DFT results

- CuSnF7 (I4mm): r²SCAN formation energy -2.08 eV atom⁻¹
- Eu3FeO6 (Cmc21): r²SCAN (remark: the magnetic order is undecided) site magnetic moment (max.) 5.96 μ_B, saturation magnetisation μ_0M_s 1.07 T, ferromagnetic stabilization energy relative to the lowest competing magnetic order -4 meV per magnetic atom
- K2MgCr2O8·2H2O (P-1): r2SCAN+rVV10 calculated density 2.71 g/cm^3, energy above the lowest-energy combination of other phases -23 meV per atom, E_coh 4.48 eV atom⁻¹ [lab value: density 2.59 g/cm³ (triclinic)]
- Y2Hf2O7 (Cc): r²SCAN energy above the lowest-energy combination of other phases 11 meV per atom
- Cs2HgGeF6 (Fm-3m): r²SCAN formation energy -2.64 eV atom⁻¹
- CsLiZn3Se4 (R3m): r²SCAN atomic volume 24.6 Å³ per atom
- LiCoN (Pnma): r²SCAN calculated band gap Eg 0.00 eV
- CsHg5Cl11 (C2/m): r2SCAN+rVV10 formation energy -1.05 eV atom⁻¹
- Sr3In (Fm-3m): r²SCAN atomic volume 40.0 Å³ per atom
- Rb3Mn6As5 (P4mm): r2SCAN+rVV10 magnetic moment 0.00 μB/atom
- In2CrTe3S (Pmmn): r²SCAN formation energy -0.47 eV atom⁻¹
- CaPd3Cu2As3 (Cmcm), spin polarization neglected: r2SCAN+rVV10 atomic volume 17.1 Å³ per atom
- rhombohedral YOCl: optB86b-vdW formation energy -3.35 eV atom⁻¹ [lab value: YOCl (P4/nmm): formation enthalpy -1005 kJ/mol (powder, 298 K, solution calorimetry in 4 N HCl)]
- Pb2TeSe (Pm): HSE calculated band gap Eg 0.75 eV [lab value: PbSe0.5Te0.5 (alloy, Fm-3m): band gap 0.3 eV (300 K, optical gap)]
- Cs2CoO3 (P21/m): r2SCAN+U site magnetic moment (max.) 2.84 μ_B, saturation magnetisation μ_0M_s 0.00 T, ferromagnetic stabilization energy relative to the lowest competing magnetic order -293 meV per magnetic atom
- Ti3Re3BeSi2 (P-62m): GGA-PBE calculated density 10.17 g/cm^3, E_coh 6.41 eV atom⁻¹, electronic density of states at the Fermi level N(EF) 0.58 per eV per atom